DFT results

crystal & space group & case & experimental value & theory & remark & result \\
\hline
trigonal CN$_{2}$Ti$_{3}$ & P$\bar{3}$m1, no. 164 & B$_\text{N}$, dopant: B, 25% & - & revPBE & - & density of states N(E) averaged over approximately E$_{F}$ ± 0.4 eV 0.362 states/eV per atom \\
cubic barium tantalum tin oxide (Ba$_{2}$TaSnO$_{6}$) & Fm$\bar{3}$m, no. 225 & - & - & GGA-PBEsol & - & density 7.460 g/cm3; average nearest-neighbor distance 2.210 Å; a-axis length 8.419 Å; average distance from Sn to its 6 nearest neighbors 2.220 Å; average distance from Ta to its 6 nearest neighbors 1.989 Å \\
orthorhombic yttrium gallium tin arsenide (Y$_{2}$GaSn$_{2}$As) & Amm2, no. 38 & (010) surface plane, 4.4 Å slab & - & GGA-PBEsol & doubtful: it includes the strain energy of another functional's geometry & E$_{surf}$ 0.83 J/m^2 \\
tetragonal aluminum orthovanadate & I$\bar{4}$m2, no. 119 & (100) surface plane, 7.4 Å slab & - & r²SCAN & - & EA 6.82 eV \\
Nb & - & (110) film, about 12 Å thick, with Fe for the outermost Nb & - & GGA-PBEsol & - & density of states N(E) averaged over approximately E$_{F}$ ± 0.2 eV 1.458 states/eV per atom; near-E$_{F}$ spin polarization -30.93 %; maximum spin magnetic moment on a single atom 2.462 Bohr magnetons \\
monoclinic gallium aluminum antimonide (Ga$_{2}$Al$_{3}$Sb$_{5}$) & Cm, no. 8 & neutral V$_\text{Sb}$ (site 4 of 5), supercell size: 30 atoms & - & GGA-PBE & - & average displacement of first-nearest-neighbor atoms away from the defect site -0.294 Å; maximum change in position of a host atom 0.873 Å \\
orthorhombic titanium(III) oxybromide & Pmmn, no. 59 & - & volume 18.77 Å³/atom (diffraction) & DFT-LDA & - & cell volume per atom 16.7 Å3/atom \\
cubic Co$_{4}$AlGa$_{3}$ intermetallic & Im$\bar{3}$m, no. 229 & - & - & GGA-PBE & - & density 8.256 g/cm3; average nearest-neighbor distance 2.489 Å; a-axis length 5.747 Å; average distance from Ga to its 8 nearest neighbors 2.489 Å; average distance from Al to its 8 nearest neighbors 2.489 Å \\
α-trisilicon tetranitride & P31c, no. 159 & Ga$_\text{Si}$ (site 2 of 2), substituted fraction x = 1/12 & - & GGA-PBEsol & - & a-axis length 7.873 Å; unit cell dimension c 5.634 Å; avg. dopant–NN distance (4 neighbors) 1.876 Å; ΔV$_{atom}$/V$_{atom}$ 2.253 % \\
tetragonal zirconium aluminum carbide (ZrAlC$_{2}$) & P4/mmm, no. 123 & (110) surface plane, 9.1 Å slab & - & DFT-LDA & - & E$_{surf}$ 1.38 J/m^2 \\
Janus SSeSn & P3m1, no. 156 & atomically thin sheet, 3-layer slab & SSeSn (alloy, P-3m1): band gap 1.59 eV (nanostructure, diffuse reflectance) & PBE+D3(BJ) & - & calculated electronic band gap 0.63 eV \\
In6P3SbAs2 & P31m & (10-10) surface, 12.8 Å film & - & MACE-MPA-0+D3(BJ) (machine-learned potential) & - & E$_{surf}$ 0.63 J/m^2 \\